Calculated properties

- Al4C2Si (R-3m), (11-20) surface, 8.9 Å film: vdW-DF-cx electron work function 4.01 eV
- AlB2-type molybdenum diboride, (11-20) surface, 7.5-Å-thick slab: DFT (r2SCAN) electron work function 5.25 eV
- PbBi, (001)-oriented slab, thickness ≈ 13 Å, Cd substituted for the outermost Pb: DFT (PBEsol) electron work function 4.29 eV
- millerite (nickel monosulfide), (11-20) surface, 4.7-Å-thick slab: DFT (PBEsol) electron work function 5.16 eV
- TaAsCl (R3m), sheet, 1 layer: PBE+D3(BJ) (remark: doubtful) electron work function 4.97 eV
- hexagonal NbP (niobium monophosphide) (P-6m2), (11-20) surface, 4.9-Å-thick slab: PBEsol+SOC electron work function 4.44 eV
- monoclinic FeAsS (iron sulfarsenide) (P21/c), (010) surface, 8.4-Å-thick slab: DFT (PBE) (remark: doubtful) electron work function 4.73 eV
- tetragonal TiAu4 (I4/m), (110) surface, 9.1-Å-thick slab: DFT (r2SCAN) electron work function 4.92 eV
- CaAgP (P-62m), (10-10) surface, 18.0 Å film: DFT (PBEsol) (remark: doubtful) electron work function 2.50 eV
- MoCo, (101)-oriented slab, around 8 Å thick, {111} surface in the parent cubic setting: DFT (PBE) electron work function 4.91 eV
- trigonal W2Mo (P-3m1), (10-10) surface, 3.9-Å-thick slab: DFT (PBEsol) electron work function 4.35 eV
- orthorhombic PdNiAg2 (Pmmm), (110) surface, 6.9-Å-thick slab: DFT (PBE) electron work function 4.81 eV
- cubic YAuPb (F-43m), (110) surface, 11.9-Å-thick slab: DFT (PBE) electron work function 3.94 eV
- MoN (P63/mmc), (10-10) surface, 4.9 Å film: DFT (PBEsol) electron work function 4.57 eV; vs measured: MoN (phase not stated): work function = 5.33 eV (capacitor top electrode material)
- hexagonal CoCu (P-6m2), (11-20) surface, 6.1-Å-thick slab: DFT (PBEsol) electron work function 4.62 eV
- cubic Li2PtSb (F-43m), (110) surface, 9.0-Å-thick slab: DFT (PBE) electron work function 4.00 eV
- tetragonal LaFe2Si2 (I4/mmm), (100) surface, 8.1-Å-thick slab: DFT-LDA (remark: doubtful) electron work function 4.37 eV
- ordered ZrNCl0.5Br0.5, Bi on the Zr site (Bi_Zr) (site 1 of 2) in a sheet, substituted fraction x = 1/8: PW91 (remark: doubtful) electron work function 6.57 eV
- MnSn2 (I4/mcm), (101) surface, 8.2 Å film: DFT-LDA electron work function 4.54 eV
- hexagonal TaSe2 (tantalum(IV) selenide) (P63/mmc), two-dimensional structure, 2-layer slab: DFT-LDA electron work function 5.50 eV; vs measured: TaSe2 (P63/mmc): work function = 5.5 eV (film, 4 layers, in-situ ultraviolet photoemission)
- rock-salt LaSe (Fm-3m), (001) surface, 9.2 Å film: PBE+D4 electron work function 2.46 eV
- trigonal NiAgIn3 (P3m1), (11-20) surface, 7.0-Å-thick slab: DFT (PBEsol) electron work function 4.28 eV
- orthorhombic TiNbGa2 (Pmmm), (110) surface, 6.8-Å-thick slab: DFT-LDA electron work function 4.68 eV
- orthorhombic ordered NiGe0.5Si0.5 (Pmn21), (100) surface, 5.0-Å-thick slab: DFT-LDA electron work function 4.60 eV